First-principles data

Calculations on MgPb2Zn3Te6 (P3m1) with HSE06 yield a theoretical minimum direct band gap of 1.856 eV and a hole effective mass mh* harmonically averaged over directions of 0.456 m₀.
With rSCAN, we obtain for Sr3Mg2Ag2As4 (P-3m1) a theoretical minimum direct band gap of 0.484 eV.
Calculations on LaInHgS3 (Cmcm) with PBEsol yield a theoretical minimum direct band gap of 0.897 eV.
With HSE06@PBE, we obtain for ordered In0.5Ga0.5P (P3m1) (ε_biax = -1.5% in the (0001) plane) a theoretical minimum direct band gap of 1.546 eV. As measured, unstrained In0.5Ga0.5P (alloy, F-43m) has a band gap of 1.9 eV (298 K, direct, disordered, lattice-matched to GaAs, spectroscopic ellipsometry).
With r2SCAN, we obtain for Mg2Cd2S3Se (R3m) a theoretical minimum direct band gap of 2.181 eV.
Calculations on CdGeO3 (cadmium metagermanate) (R-3c) with HSE06 yield a theoretical minimum direct band gap of 2.870 eV and a median optical transition energy of 10.95 eV.
Calculations on orthorhombic AgCNS (uniaxially strained by +2% along [001]) with GW (G0W0@r2SCAN) yield a theoretical minimum direct band gap of 3.868 eV.
With HSE06, we obtain for In2S3 (indium sulphide) (Cc) (uniaxially strained by -4.5% along [010], zero transverse strain) a theoretical minimum direct band gap of 2.757 eV, a hole effective mass mh* harmonically averaged over directions of 0.966 m₀, a strain energy per atom of 7.601 meV atom⁻¹ and a uniaxial stress σ (positive in tension) of -2.031 GPa. In the lab, unstrained In2S3 (β, I41/amd) shows a smallest direct gap of 2.03 eV (300 K, optical).
With HSE06+D3(BJ), we obtain for InGeS3 (C2/m) a theoretical minimum direct band gap of 1.774 eV.
With HSE06+D3, we obtain for CBr2Se4 (Pna2_1) (uniaxially strained by +0.75% along [010]) a theoretical minimum direct band gap of 2.684 eV, a strain energy per atom of 0.016 meV atom⁻¹ and a uniaxial stress σ (positive in tension) of 0.047 GPa.
Calculations on C6N6O3 (P2_1) (at 2 GPa) with GLLB-SC yield a theoretical minimum direct band gap of 4.114 eV.
With revM11, we obtain for Ba3CdO4 (Cmmm) a theoretical minimum direct band gap of 8.260 eV.
Calculations on Cu3Ga3SiSe8 (P-4) with LC-ωPBE yield a theoretical minimum direct band gap of 6.894 eV.
With HSE06, we obtain for In5Al3As4Sb4 (R3m) a theoretical minimum direct band gap of 0.162 eV.
With HSE06, we obtain for Rb2TeBr2Cl2I2 (C2/m) (uniaxially strained by -4.5% along [010]) a theoretical minimum direct band gap of 2.762 eV, a hole effective mass mh* harmonically averaged over directions of 1.477 m₀, a strain energy per atom of 2.198 meV atom⁻¹ and a uniaxial stress σ (positive in tension) of -0.352 GPa.
With RS-DDH, we obtain for HgZn4S3Se2 (Imm2) a theoretical minimum direct band gap of 1.887 eV.
With PBEsol+D3, we obtain for C4H16B5NO11 (P1) (ε_biax = +0.75% in the (001) plane) a theoretical minimum direct band gap of 5.751 eV.
With r2SCAN0, we obtain for Pb3HgS2Se2 (R3m) a theoretical minimum direct band gap of 2.450 eV.
Calculations on LiAgAl2Sn2Se8 (Imm2) (uniaxially strained by +1.5% along [001]) with r2SCAN yield a theoretical minimum direct band gap of 0.450 eV.
With revM11, we obtain for C4H6N2S2Sn (Pmmn) (at 1 GPa) a theoretical minimum direct band gap of 10.34 eV.
Calculations on α-elemental nitrogen (Pa-3) (initial space group Pa-3) with GW (G0W0@HSE06) yield a theoretical minimum direct band gap of 14.18 eV. Measurements on N2 (Pa-3) find an optical gap of 8.5 eV (film, 6 K, VUV absorption).
With HISS, we obtain for C4H10F4GeS2 (P2_1/c) (at 4.5 GPa) a theoretical minimum direct band gap of 6.610 eV.
Calculations on C4H5Cl3O3 (P-1) (at 6 GPa) with PBEsol+D3(BJ) yield a theoretical minimum direct band gap of 4.354 eV.
Calculations on ordered Hg0.25Zn0.75Se (P-4m2) with HSE06 yield a theoretical minimum direct band gap of 1.467 eV and a hole effective mass mh* harmonically averaged over directions of 0.256 m₀.
With HSE12s+SOC, we obtain for Al5PAs3Sb (Imm2) a theoretical minimum direct band gap of 1.567 eV and a hole effective mass mh* harmonically averaged over directions of 0.285 m₀.
With HSE06, we obtain for NaPb4Ta3O12 (Im-3m) (on the lattice of NaBa4Ta3O12) a theoretical minimum direct band gap of 3.406 eV and a hole effective mass mh* harmonically averaged over directions of 0.537 m₀.
With HSE06, we obtain for PbZn3S4 (R3m) a theoretical minimum direct band gap of 1.934 eV.
With HSE06, we obtain for PbTi2SnO6 (Fm-3m) (at 4 GPa) a theoretical minimum direct band gap of 2.242 eV.
With PBEsol, we obtain for Cs2InBiI6 (R3) a theoretical minimum direct band gap of 0.388 eV.
With QSGW, we obtain for 6H-SiC (P63mc) (started as P63mc) a theoretical minimum direct band gap of 4.510 eV. In experiments on SiC (cubic, F-43m), the smallest direct gap is 6.0 eV (300 K).
With evGW0@r2SCAN, we obtain for ordered Ta1.5Nb0.5O5 (P1) a theoretical minimum direct band gap of 4.878 eV.
Calculations on CdTiO3 (Pnma) with r2SCAN yield a theoretical minimum direct band gap of 2.616 eV. As measured, it has a band gap of 2.8 eV (powder, diffuse reflectance).